| formula | symmetry | case | functional | calculated band gap Eg [eV] | experiment |
|---|---|---|---|---|---|
| tetragonal Au1 N1 Ni2 Zn1 | P4/mmm, #123 | using the MgNi2AuN cell parameters | r²SCAN+rVV10 | 0.00 | - |
| tetragonal Hf1 O8 Si1 Zr2 | I-42m, #121 | external pressure of 20 GPa | PBEsol | 4.19 | - |
| h-BN | P6_3/mmc, #194 | -2.4% equibiaxial strain in (0001) | MN15 | 7.13 | unstrained BN (hexagonal, P63/mmc): band gap 6.4 eV (approximate) |
| B20 PtAl | P2_13, #198 | -1.6% equibiaxial strain in (111) | SCAN | 0.00 | unstrained PtAl (P213): band gap 0 eV (a metal, no gap) |
| tetragonal Ge1 Nb1 Ti1 | I4/mmm, #139 | using the HfTiGe cell parameters | vdW-DF2 | 0.00 | - |
| cubic Nb1 Ti1 V1 W1 | F-43m, #216 | external pressure of 4.5 GPa | HSE06 | 0.00 | - |
| rhombohedral Li1 O6 Pb2 Sc1 | R3, #146 | - | DD-RSH-CAM+SOC | 2.87 | - |
| tetragonal Ba1 F1 Sc1 Si1 | P4/nmm, #129 | -1.5% equibiaxial strain in (100) | evGW0@PBEsol | 1.79 | - |
| orthorhombic Pb1 S2 Sn1 | Pmc2_1, #26 | - | HSE06 | 1.31 | Pb1 S2 Sn1 (Pnma): optical gap 1.05 eV |
| Be2Zn2Te3Se | C2 | - | HSE06 | 2.70 | - |
| tetragonal Ba2 Co1 Cu2 O2 S2 | I4/mmm, #139 | external pressure of 6 GPa | LDA | 0.00 | - |
| triclinic S3 Se3 Te2 W4 | P1, #1 | - | LDA | 0.78 | - |
| monoclinic Al1 Ga3 N3 Sb1 | Cm, #8 | using the In3AlN3Sb cell parameters | HSE06 | 0.28 | - |
| tetragonal Hf2 N4 Ti1 Zr1 | P4mm, #99 | - | HSE06 | 0.00 | - |
| hexagonal Cu1 Hf1 In1 | P6_3/mmc, #194 | - | WC | 0.00 | - |
| In2AlN3 | I-4m2 | +0.75% biaxial strain in the (001) plane | M06-HF | 7.78 | - |